{"formula": "In2SeS", "case": "two-dimensional structure, bilayer, 180° twist, Se on top of S", "xc": "PET-OMAD-S+D3(BJ) (machine-learned potential)", "binding energy per unit area between the two layers [J/m2]": 0.299}
{"formula": "HfTiZr2N4", "sg": "P-6m2", "case": "3 + 3 superlattice", "xc": "DFT (PBE)", "mean density of states in a window of roughly ±0.4 eV centred on E_F [states/eV per atom]": 0.287}
{"formula": "Ta4GeSi7", "sg": "Imm2", "xc": "r2SCAN meta-GGA", "average volume per atom [A^3/atom]": 14.7}
{"formula": "TiCrN2", "sg": "P4/mmm", "xc": "DFT (PBE)", "net spin moment [μB/atom]": 0.62}
{"formula": "CsRbO2", "sg": "Pmmn", "case": "3/3 superlattice", "xc": "DFT (PBEsol)", "electron band mass [m0]": 0.63}
{"formula": "CsAgO", "sg": "Cmcm", "xc": "SevenNet-0 (machine-learned potential)", "remark": "doubtful: it relaxed to a cell whose proportions differ from the given one's by over 8%", "average volume per atom [A^3/atom]": 31.3, "experimental value": "CsAgO (I4/m): volume = 27.01 Å³/atom (diffraction)"}
{"formula": "tetragonal perovskite PbTiO3", "xc": "MACE-MPA-0+D3(BJ) (machine-learned potential)", "average volume per atom [A^3/atom]": 13.5, "experimental value": "volume = 12.66 Å³/atom (90 K, diffraction)"}
{"formula": "TaWSi2C4", "sg": "I-4", "case": "1/1 superlattice", "xc": "DFT (PBEsol)", "heat of formation [eV atom⁻¹]": 0.30}
{"formula": "Sc2AlGaN4", "sg": "P4/mmm", "case": "2/2 superlattice", "xc": "DFT (PBE)", "calculated E_g [eV]": 0.00}
{"formula": "Al2Ga2PAs2Sb", "sg": "Cm", "case": "2/2 superlattice", "xc": "PET-OMAD-S+D3(BJ) (machine-learned potential)", "average volume per atom [A^3/atom]": 22.9}
{"formula": "WSeS", "sg": "P-3m1", "case": "2/2 superlattice", "xc": "GFN1-xTB (tight binding)", "hole effective mass (harmonic mean over directions) [m0]": 0.727}
{"formula": "In2AlGaO6", "sg": "P-3m1", "case": "2/2 superlattice", "xc": "HSE06@PBE", "calculated E_g [eV]": 3.33}